First-principles data

At the sX-LDA level, BaC2 (space group C2/c) (on the lattice of SrC2) shows a theoretical smallest direct gap of 2.247 eV.
According to DFT-r2SCAN, TlYS₂ (space group #166) (keeping the YTlSe₂ lattice) has a theoretical smallest direct gap of 2.925 eV.
At the SCAN+rVV10 level, Zn₂CaPI₃ (space group #6) shows a theoretical smallest direct gap of 2.728 eV.
According to r²SCAN+D3(BJ)-ATM, K₂Cs₂OIBr (space group #107) (keeping the Cs₂Rb₂OIBr lattice) has a theoretical smallest direct gap of 1.739 eV.
According to MS1, Cd4HgSe5 (space group I-4) has a theoretical smallest direct gap of 0.564 eV.
At the GW (G₀W₀@HSE06) level, SnHfS₄ (space group #156) (ε_biax = -0.75% in the (0001) plane) shows a theoretical smallest direct gap of 2.903 eV.
At the TASK level, zinc-blende CdTe (space group #216) (ε_biax = +2% in the (110) plane) shows a theoretical smallest direct gap of 1.701 eV. In experiments on unstrained CdTe (F-43m), the band gap is 1.44 eV (298 K).
At the DFT-HSE06 level, zinc-blende ZnSe (+1.5% [110] uniaxial strain) shows a theoretical smallest direct gap of 2.368 eV. In experiments on ZnSe (F-43m), the band gap is 2.7 eV (p-type).
According to DD-RSH-CAM+SOC, MoLaN₃ (space group #26) (-0.8% [010] uniaxial strain) has a theoretical smallest direct gap of 2.195 eV.
According to DFT-r2SCAN, TlGaMgSe₂Te₂ (space group #5) has a theoretical smallest direct gap of 0.866 eV.
According to HISS, SnIn₂CaO₆ (space group #146) (at 6 GPa) has a theoretical smallest direct gap of 4.800 eV.
According to DFT-PBEsol, TaRhO₄ (space group #109) has a theoretical smallest direct gap of 1.004 eV.
At the DFT-HSE06 level, ordered Sc₀.₇₅In₀.₂₅N (space group #139) (at 3 GPa) shows a theoretical smallest direct gap of 1.789 eV.
At the GW (G₀W₀@HSE06) level, RhKSe₂ (space group #166) shows a theoretical smallest direct gap of 2.224 eV.
At the DFT-HSE06 level, GaNbO4 (space group C2/m) shows a theoretical smallest direct gap of 5.423 eV.
According to DFT-HSE06, alpha-GeSe (space group Pnma) has a theoretical smallest direct gap of 1.411 eV. Experimentally, it has a smallest direct gap of 1.21 eV (orthorhombic layered, 300 K, photoreflectance).
At the vdW-DF3-opt1 level, Ti₃ZrS₇Se (space group #156) (keeping the ZrSn₃S₇Se lattice) (remark: doubtful: the gap is so narrow that the bands may be crossed or inverted) shows a theoretical smallest direct gap of 0.121 eV.
According to HSE06+D3, HfMo2O8 (space group P-3m1) (-3.6% biaxial strain in the (0001) plane) has a theoretical smallest direct gap of 4.901 eV, an energy relative to the unstrained cell of 18.15 meV/atom and a mean in-plane stress, positive in tension of -4.831 GPa.
According to DFT-HSE06, Ca4GeS5 (space group I4) (on the lattice of Ca4GeSe5) has a theoretical smallest direct gap of 3.681 eV.
At the DFT-PBEsol level, SnK₂GeBr₆ (space group #146) shows a theoretical smallest direct gap of 0.972 eV.
According to TASK, ordered CaSe₀.₅Te₀.₅ (space group #166) has a theoretical smallest direct gap of 3.696 eV.
At the DFT (LDA) level, Cd₄S₂SeTe (space group #115) shows a theoretical smallest direct gap of 0.526 eV.
According to DFT-HSE06, ordered Cd₀.₅Zn₀.₅Se (space group #115) (ε_biax = -2% in the (001) plane) has a theoretical smallest direct gap of 1.801 eV. In the lab, unstrained Cd0.5Zn0.5Se (alloy, F-43m) shows a band gap of 2.1 eV (experimental value quoted from Adachi's 2009 compilation).
At the mTASK level, IrTaGe (space group #216) (+2.4% (110) biaxial strain, out-of-plane dimension fixed) shows a theoretical smallest direct gap of 2.217 eV.